Simulation summary

crystal & space group & case & functional & remark & result & measured \\
\hline
MoSTe & R3m, no. 160 & biaxially strained by +3% in the (0001) plane & PET-OMAD-S+D3(BJ) (machine-learned potential) & - & E_strain 23.92 meV per atom; direction-averaged in-plane stress σ_ip (positive for tension) 6.315 GPa & - \\
GaBP2 & R3m, no. 160 & - & GGA-PBE & - & volume per atom 16 Å^3/atom & - \\
InLuO3 & Pnma, no. 62 & - & PBE+D3 & - & E_f -2.6 eV/atom & - \\
CdZnAl4O8 & F-43m & +4.5% uniaxial strain along [110] & MACE-MPA-0 (machine-learned potential) & - & volume per atom 10 Å^3/atom & - \\
Hf2Ba2As3Br3 & P-6m2, no. 187 & with the lattice vectors of Ba2Hf2P3Br3 & GGA-PBE & - & mean density of states in a window of roughly ±0.2 eV centred on E_F 0.292 states/eV per atom & - \\
Ru9NbTaTi & P4mm, no. 99 & - & GGA-PBE & - & mass density 11.66 g/cc; mean nearest-neighbour distance 2.730 Å; a-axis lattice constant 3.886 Å; cell parameter along the c axis 11.61 Å; Ru-site bond length averaged over the 12 nearest neighbours 2.744 Å & - \\
Ti4BiCa2LiO12 & I4/mmm, no. 139 & pressure: 4 GPa & PET-OMat-S+D3(BJ) (machine-learned potential) & - & volume per atom 11 Å^3/atom & - \\
Mo2NbHf & P2/m, no. 10 & - & GGA-PBEsol & - & volume per atom 17 Å^3/atom & - \\
Se & Pm-3m & - & r2SCAN+D3(BJ) & - & volume per atom 22 Å^3/atom & Se (P21/c): volume = 28.47 Å³/atom (173 K, diffraction) \\
ZnReTaHf & F-43m, no. 216 & - & MACE-MPA-0 (machine-learned potential) & without LO-TO splitting & highest-frequency Γ mode without LO–TO splitting 157 cm^-1 & - \\
VTiO4 & P21/m, no. 11 & biaxially strained by -4.5% in the (100) plane & PBE+U & doubtful: the cell's symmetry or starting geometry may have kept it from a lower structure & harmonic mean of the directional hole effective masses 3.314 m_0 & - \\
Zn3Mn & P4/mmm, no. 123 & biaxially strained by +0.8% in the (001) plane & GGA-PBE & - & volume per atom 14 Å^3/atom & unstrained Zn3Mn (Pm-3m): volume = 14.38 Å³/atom (diffraction) \\
AlGaInP3 & Cm, no. 8 & - & DFT-LDA & - & E_f -0.4 eV/atom & - \\
PbWSe4 & I41/a & - & GGA-PBE & doubtful: it includes the strain energy of another functional's geometry & E_f -0.2 eV/atom & - \\
NbTaAl2Pb4O12 & I4/mmm, no. 139 & - & r2SCAN+rVV10 & - & volume per atom 12 Å^3/atom & - \\
Sn2Cu3Ag3 & Pm, no. 6 & - & GGA-PBE & - & mean density of states in a window of roughly ±0.2 eV centred on E_F 0.250 states/eV per atom & - \\